DFT results

Crystal  Space group  System  observed  Method  Remark  Result
In5P2AsSb2  Cm  neutral In vacancy (next to 1 P and 3 Sb), 30-atom cell, from the pure elements  -  DFT-LDA  doubtful: it includes the strain energy of another functional's geometry  energy of formation 2.33 eV
Cd2 Hg1 S2 Se1  Cm  (010) surface, 4.1 Å thick film  -  GGA-PBE  doubtful: it includes the strain energy of another functional's geometry  surface energy per unit area 0.26 J/m²
chromium disilicide  I4/mmm  (110) surface, 10.9 Å thick film  CrSi2 (C40, P6222): work function = 3.9 eV  GGA-PBE  doubtful  vacuum work function 4.22 eV
alpha-moly disilicide  -  -  formation enthalpy = -31.48 kcal/mol (298 K)  DFT-LDA  doubtful: it includes the strain energy of another functional's geometry  formation energy -0.57 eV atom⁻¹
Al6 Co1 Ni2  P-31m  -  -  AM05  -  DOS within ~0.4 eV of EF 0.578 states/eV per atom
Zn3CdTe2Se2  Fmm2  -  -  r²SCAN  -  effective mass of electrons 0.11 mₑ
GeSiP2  Cm  sheet, 3 layers  -  PBE+D3  doubtful  electron affinity 4.12 eV
indium(II) telluride  R3m  -  InTe (tetragonal TlSe-type, I4/mcm): band gap = 0.4 eV (77 K, scanning tunnelling spectroscopy)  r²SCAN  -  calculated band-gap energy 0.54 eV
InAlPAs  R3m  (11-20) surface, 8.1 Å film  -  RPBE  -  ionisation energy 5.20 eV
Ge2 Ir1 Ni1 Ti2  Pmn21  -  -  GGA-PBE  without LO-TO splitting  ω_max(Γ) 294 cm^-1
elpasolite (dipotassium sodium aluminum hexafluoride)  -  -  volume = 13.36 Å³/atom (diffraction)  r²SCAN  -  volume 13.2 Å3/atom
S1 Se1 W1  C2/m  2D sheet, thickness of 2 layers  S1 Se1 W1 (P3m1): optical gap = 1.9 eV (film, 1 layer, 0 K, photoluminescence)  HSE06@PBE  -  calculated band-gap energy 1.77 eV
rock-salt zinc monoxide  -  Cu on the Zn site (Cu_Zn), 1 in every 16 substituted  undoped ZnO (P63mc): band gap = 3.3 eV (298 K)  r²SCAN  -  calculated widest DOS gap near the Fermi level EF 0.831 eV; calculated occupied-unoccupied gap 0.831 eV
epsilon-Ag3Sn  Pmmn  -  formation enthalpy = -18.8 kJ/mol (extrapolated from measurements at 327 to 427 K, at 298 K, by electromotive force measurements)  PBE+D3  doubtful: it includes the strain energy of another functional's geometry  formation energy -0.01 eV atom⁻¹
Al2 As6 Ga3 In1  Cm  -  -  r²SCAN+D3(BJ)  doubtful: it includes the strain energy of another functional's geometry  ΔH_mix relative to InGaAs2 (R3m) and AlGaAs2 (R3m) -3.022 meV/atom
niobium iron antimonide  F-43m  -  -  GGA-PBE  -  volume 17.6 Å3/atom